Simulation summary

[HSE06+D3] C13H9BrN2O2Te (space group P21/c): computed energy band gap = 2.20 eV
[GW (G0W0 from r2SCAN)] Al1 In6 Sb7 (space group R3m, #160): computed energy band gap = 0.50 eV
[hybrid DFT (HSE06)] Ba3 Pd4 Sr1 Te4 (space group C2, #5): computed energy band gap = 0.94 eV
[WC] C2 N2 Ta1 Zr3 (space group R-3m, #166): computed energy band gap = 0.00 eV
[DFT (PBEsol)] Sr4Te3 (space group R-3m), -2.4% uniaxial strain along [1-100]: computed energy band gap = 0.00 eV
[PBEsol+D3(BJ)] Cd1 Cs4 Si2 Zn1 (space group C2/m, #12): computed energy band gap = 0.41 eV
[DFT (PBEsol)] WP2 (space group I4/mcm): computed energy band gap = 0.00 eV; vs experimental value: WP2 (Cmc21): band gap 0 eV (a metal, no gap)
[AK13] Ba1 Ir1 K2 O4 (space group I-4m2, #119), (001) biaxial strain, ε = -2%: computed energy band gap = 0.99 eV
[DD-r2SCANH] C14H4S12 (space group P2_1, #4), -1.6% [100] uniaxial strain: computed energy band gap = 2.97 eV
[hybrid DFT (HSE06)] Co2 Pt5 Zr1 (space group I4/mmm, #139), magnetic moments reversed on every other (110) plane: computed energy band gap = 0.00 eV
[HSE03] Cu1 Ni2 Sn1 (space group Fm-3m, #225): computed energy band gap = 0.00 eV
[DFT (r2SCAN)] Mg8SSe7 (space group P3m1), -4.5% biaxial strain in the (0001) plane, other dimensions held: computed energy band gap = 3.64 eV
[GW (G0W0 from PBEsol)] PdS2O5 (space group C2/c), +1.2% biaxial strain in the (010) plane: computed energy band gap = 2.52 eV
[DFT (r2SCAN)] P1 Sb3 Ti1 (space group Pm, #6): computed energy band gap = 0.00 eV
[r2SCAN+D3(BJ)] Hf1 Se8 Ta1 Zr2 (space group P2/m, #10), +1.6% [100] uniaxial strain: computed energy band gap = 0.00 eV
[DFT (r2SCAN)] P1 Pd2 Sn1 Sr1 (space group I4mm, #107), (001) biaxial strain, ε = +1.2%: computed energy band gap = 0.00 eV
[hybrid DFT (HSE06)] As1 Ga1 O3 (space group R3m, #160): computed energy band gap = 4.29 eV
[HSE06+D3(BJ)] Hf2 Pt1 S2 Se4 (space group Cm, #8), +1% [001] uniaxial strain: computed energy band gap = 1.50 eV
[DFT (LDA)] mercurous sulphate (space group P2/c, #13), (001) biaxial strain, ε = +2.4%: computed energy band gap = 1.64 eV
[hybrid DFT (HSE06)] ScGe2 (space group Cmcm), +1.12% shear strain between [100] and [001]: computed energy band gap = 0.00 eV; vs experimental value: unstrained ScGe2 (Cmcm): band gap 0 eV (a metal, no gap)
[DD-RSH-CAM] Ag3TaSSe3 (space group R3m): computed energy band gap = 3.21 eV
[hybrid DFT (HSE06)] RuAl4Ni5 (space group P3m1): computed energy band gap = 0.00 eV
[DFT (r2SCAN)] Ca4 O10 Ti3 (space group I4/mmm, #139): computed energy band gap = 2.30 eV
[rVV10+SOC] Cl2 F2 Ru1 (space group Cmmm, #65) (remark: not the ground state): computed energy band gap = 0.40 eV